| crystal | symmetry | case | experiment | method | remark | result |
|---|---|---|---|---|---|---|
| chalcopyrite CuGaSe2 | I-42d | - | - | revTPSS | - | rigidity modulus μ of the isotropic aggregate 28.0 GPa; orientation-averaged Young's modulus 73.8 GPa; isotropic Poisson ratio ν 0.316; elastic modulus C11 90.0 GPa; elastic modulus C12 55.2 GPa; elastic modulus C13 55.4 GPa |
| Ba4Cl2Ge3S9 | P63, hexagonal | - | - | DFT-HSE06 | - | formation energy per atom -1.54 eV per atom |
| pyrochlore yttrium dititanate | - | - | - | RPBE | the highest of several | LO phonon frequency at Γ 679 cm-1 |
| Co2GaTi | Fm-3m, cubic | - | a = 5.844 Å (diffraction) | DFT-r2SCAN | - | unit cell dimension a 5.827 angstrom |
| lithium triniobate | P21/c, monoclinic | - | - | HSEsol | - | formation energy per atom -2.78 eV per atom |
| sulvanite copper niobium sulfide | - | - | - | DFT (LDA) | - | computed band-gap energy 1.63 eV |
| NaCl-type rubidium bromide | - | - | formation enthalpy -2.0448 eV/atom (298 K) | DFT-PBE | - | formation energy per atom -1.77 eV per atom |
| scheelite-type lead tungstate | I41/a, tetragonal | - | - | DFT-PBEsol | - | rigidity modulus μ of the isotropic aggregate 25.4 GPa; orientation-averaged Young's modulus 68.4 GPa; isotropic Poisson ratio ν 0.347; elastic modulus C11 114 GPa; elastic modulus C12 71.6 GPa; elastic modulus C13 53.4 GPa |
| green phase BaCuDy2O5 | - | - | - | B3LYP | 4f levels left out | computed direct band gap 3.66 eV |
| trinickel phosphide | I-4, tetragonal | - | formation enthalpy -192 kJ/mol (give or take 0.021, interpolated from the trend with composition, by direct drop calorimetry) | DFT-PBE | - | formation energy per atom -0.45 eV per atom |
| FeSi2 | Cmce | - | a = 9.879, b = 7.801, c = 7.837 Å (polycrystal, 295 K, powder X-ray diffraction, on the paper's own axes) | MS2 | - | unit cell dimension a 9.777 angstrom; unit-cell edge length b 7.685 angstrom; length of lattice vector c 7.784 angstrom |
| δ-MoN | P63mc | - | a = 5.725, c = 5.608 Å (hexagonal, N superlattice) | DFT-PBE | - | unit cell dimension a 5.746 angstrom; length of lattice vector c 5.664 angstrom |
| cubic scandium fluoride | - | - | bulk modulus 60 GPa (powder, high-pressure diffraction in silicone oil) | MS2 | - | incompressibility 96 GPa |
| pyrophanite (manganese titanate) | R-3, rhombohedral | - | a = 5.14, c = 14.36 Å (E2_2 (ilmenite type)) | PBE+U | - | unit cell dimension a 5.187 angstrom; length of lattice vector c 14.506 angstrom |
| tetragonal titanium beryllide | - | - | - | revPBE+D3 | - | net magnetization 0.00 μB per atom |
| CsTe3TmZn | Cmcm, orthorhombic | geometry from r2SCAN plus rVV10 nonlocal correlation | - | DFT-HSE06 | 4f levels left out | computed band-gap energy 2.09 eV |